Calculated properties

r²SCAN+rVV10 predicts that cubic Fr2TlCuBr6 (Fm-3m, cubic) has an E_form of -1.19 eV/atom. hybrid DFT (HSE06) predicts that trigonal FrAu3Se2 (P-3m1, trigonal) has a calculated VBM–CBM gap of 2.57 eV. DFT (r2SCAN) predicts that Ag6Zn5In (Cmmm) has a bare Drude plasma energy of 8.31 eV, a lowest principal unscreened plasma frequency of 7.91 eV, a lowest volume plasmon energy Ep of 10.04 eV, a −Re(ε)/Im(ε) at a wavelength of 633 nm of 1.0, a solar absorptance αs (opaque) of 20 % and a visible transmittance T_vis at a film thickness of 10 nm of 25 %. DFT (r2SCAN) gives cubic LiBaCl3 (Pm-3m, cubic) a non-SOC r2SCAN band gap of 4.82 eV. r²SCAN+rVV10 gives hexagonal CaIn2As2 (P63/mmc, hexagonal) a distance between the nearest indium and arsenic atoms of 2.69 Å and a distance between the nearest calcium and arsenic atoms of 3.01 Å. DFT (r2SCAN) predicts that Sc2HfAl6 (P6/mmm) has an electric field gradient Vzz at Sc of -3.39 ×10²¹ V/m², a ηQ(Sc) of 0.00, a Sc quadrupolar coupling constant CQ (absolute value) of 18.1 MHz, a highest ν_NQR(Sc) of 3.87 MHz, an electric field gradient Vzz at Hf of -23.0 ×10²¹ V/m² and a ηQ(Hf) of 0.00. DFT (r2SCAN) predicts that orthorhombic TiFeGe2 (Pbam, orthorhombic) has a mean Bader atomic volume of titanium of 10.7 Å³, a mean Bader atomic volume of iron of 11.8 Å³ and a mean Bader atomic volume of germanium of 17.6 Å³. r²SCAN+rVV10 gives cubic Tl2TiBr6 (Fm-3m, cubic) an E(VB) − E(VB−1) of 0.00 eV. DFT (r2SCAN) gives tetragonal LiY2AlO (P4/mmm, tetragonal) a mean Bader atomic volume of lithium of 3.5 Å³, a mean Bader atomic volume of yttrium of 17.2 Å³, a mean Bader atomic volume of aluminum of 39.9 Å³ and a mean Bader atomic volume of oxygen of 15.2 Å³. r²SCAN+rVV10 shifted to the HSE06 gap gives RbCmPo2 (R-3m) a static refractive index n(0) of 2.70, an electronic dielectric constant of 7.30, an optical constant n at 589 nm of 3.33, an optical anisotropy Δn in the long-wavelength limit of 0.253, a birefringence at 589 nm of 0.725 and a direct absorption edge (α = 1 μm⁻¹) of 1.84 eV. DFT (r2SCAN) gives Ba2AgAu2 (P4/mbm) an E_form of -0.61 eV/atom. r²SCAN + spin-orbit coupling predicts that CuInTeS (I212121) has a depth of the split-off band below the valence-band maximum of 0.25 eV, a valence-band spin-splitting energy of 0.00 meV, a valence-band linear Rashba/Dresselhaus spin-splitting coefficient of 0.28 eV Å, a spin splitting ΔCB of 0.00 meV and a spin-splitting coefficient αCB of 0.36 eV Å. DFT (r2SCAN) predicts that orthorhombic LaGa4 (Imma, orthorhombic) has a Ga–Ga nearest-neighbor distance of 2.62 Å and a distance between the nearest lanthanum and gallium atoms of 3.13 Å. DFT (r2SCAN) predicts that orthorhombic CaNiGe2 (Immm, orthorhombic) has an average Bader charge of Ca of 1.36 e, an average Bader charge of Ni of -0.48 e and an average Bader charge of Ge of -0.44 e. r²SCAN shifted to the HSE06 gap gives tetragonal RbLiOsO4 (I-4, tetragonal) a n(E ⊥ c) at 589 nm of 2.01 and a refractive index along the c axis at 589 nm of 1.76. DFT (r2SCAN) gives monoclinic ZrZnIn (C2/m, monoclinic) a Zn–Zn nearest-neighbor distance of 2.41 Å, a distance between the nearest zinc and indium atoms of 2.62 Å and a distance between the nearest zirconium and zinc atoms of 2.86 Å. r²SCAN+rVV10 shifted to the HSE06 gap predicts that triclinic C6H5ClN2O2 (P-1, triclinic) has a static refractive index n(0) of 1.94, an electronic dielectric constant of 3.75, an optical constant n at 589 nm of 2.09, an optical anisotropy Δn in the long-wavelength limit of 0.673, a birefringence at 589 nm of 0.925 and a direct absorption edge (α = 1 μm⁻¹) of 2.78 eV. r²SCAN+rVV10 predicts that triclinic C10H5ClF2N2OS (P-1, triclinic) has a S quadrupolar coupling constant CQ (absolute value) of 29.3 MHz, a highest ν_NQR(S) of 15.9 MHz, an electric field gradient Vzz at Cl of 37.2 ×10²¹ V/m², a ηQ(Cl) of 0.02, a Cl quadrupolar coupling constant CQ (absolute value) of 73.5 MHz and a highest ν_NQR(Cl) of 36.7 MHz. DFT (r2SCAN) predicts that orthorhombic La2Ni3Ge5 (Ibam, orthorhombic) has a mean Bader atomic volume of lanthanum of 20.7 Å³, a mean Bader atomic volume of nickel of 14.5 Å³ and a mean Bader atomic volume of germanium of 18.3 Å³. DFT (r2SCAN) gives Zr6VTe2 (P-62m) a plasma frequency of 2.04 eV, a Fermi velocity vF (rms) of 2.88 ×10⁵ m/s, a ρλ of 35.6 ×10⁻¹⁶ Ω m², a lowest plasma frequency ωp of 1.43 eV, a ħω_p (max) of 2.89 eV and a figure of merit ρλ along the optimal transport axis of 18.2 ×10⁻¹⁶ Ω m². r²SCAN+rVV10 predicts that monoclinic La4AsTe2S (P2/m, monoclinic) has an abs. cross section per particle volume (small sphere in water, 400–700 nm) of 11 μm²/μm³ and an abs. cross section per particle volume (small sphere in water, 700–1350 nm) of 21 μm²/μm³. DFT (r2SCAN) gives monoclinic CuZn3O(PO4)2 (C2/m, monoclinic) (remark: elastically unstable) a C11 of 225 GPa, a C12 of 115 GPa, a C13 of 102 GPa, a C22 of 200 GPa, a C23 of 84.6 GPa and a C33 of 212 GPa. DFT (r2SCAN) gives orthorhombic Sc4MgCu3 (Pmmm, orthorhombic) an imaginary dielectric function ε2 (interband only) at 0.5 eV of 80, an imaginary dielectric function ε2 (interband only) at 0.75 eV of 36, an imaginary dielectric function ε2 (interband only) at 1 eV of 19, an imaginary dielectric function ε2 (interband only) at 1.25 eV of 13, an imaginary dielectric function ε2 (interband only) at 1.5 eV of 11 and an imaginary dielectric function ε2 (interband only) at 2 eV of 11. r²SCAN+rVV10 gives monoclinic C9H9N5O3 (Cc, monoclinic) a shear modulus G of 3.9 GPa, an elastic modulus (E) of 10.9 GPa, a Poisson's ratio σ of 0.39, a D_calc of 1.55 g/cm³, a bulk modulus B of 15.3 GPa and an AU of 3.4. DFT (r2SCAN) predicts that cubic LiNbCoAl (F-43m, cubic) has an E(VB) − E(VB−1) of 1.34 eV. DFT (r2SCAN) gives tetragonal Co2TiGa (P4/mmm, tetragonal) a resistivity–mean free path product along the worst axis of 19.4 ×10⁻¹⁶ Ω m² and a transport spin polarization Pt of 97 %. DFT (r2SCAN) gives monoclinic HfPtZn11 (C2/m, monoclinic) a resistivity–mean free path product along the worst axis of 18.9 ×10⁻¹⁶ Ω m². DFT (r2SCAN) gives rhombohedral Mg3Rh3As (R-3m, rhombohedral) a distance between the nearest magnesium and rhodium atoms of 2.61 Å and a distance between the nearest rhodium and arsenic atoms of 2.61 Å. r²SCAN + spin-orbit coupling predicts that rhombohedral Ba2BiTaO6 has a bandgap (r2SCAN, SOC included) of 2.32 eV. Measurements on Ba2BiTaO6 (R-3) find a band gap of 3.2 eV (film, 40 nm, optical absorption). DFT (r2SCAN) gives orthorhombic Sc2PtSi2 (Immm, orthorhombic) a density of states at the Fermi level of 0.61 per eV per atom. r²SCAN+rVV10 gives rhombohedral FrICl6 (R-3m, rhombohedral) a bulk modulus of 14 GPa. DFT (r2SCAN) predicts that rhombohedral CaPd4GaSn2 (R-3m, rhombohedral) has a number of electrons in occupied 5s states per Sn atom of 1.4, an EF-referenced center of mass of the occupied Sn 5s partial DOS of -7.83 eV, a number of electrons in occupied 5p states per Sn atom of 2.9 and an EF-referenced center of mass of the occupied Sn 5p partial DOS of -3.25 eV.